HfPo (P63/mmc): calculated and measured properties

Lattice constant c: experiment: 6.717 Å (NiAs type, 298 K) | calculated: r²SCAN 8.301 Å
Volume: experiment: 23.95 Å³/atom (diffraction) | calculated: N12 24.71 Å³/atom; WC 25.05 Å³/atom; GGA-PBEsol 24.6 Å³/atom; HISS 25.38 Å³/atom; r²SCAN 25.38 Å³/atom; r2SCAN+SOC 25.35 Å³/atom; PET-MAD-S 1.6 (machine-learned potential) 25.25 Å³/atom; PBEsol+SOC 24.59 Å³/atom; TM 24.87 Å³/atom; OFR2 24.61 Å³/atom; HSE 25.52 Å³/atom; rev-vdW-DF2 26.18 Å³/atom
Lattice constant a: experiment: 4.058 Å | calculated: r²SCAN 3.758 Å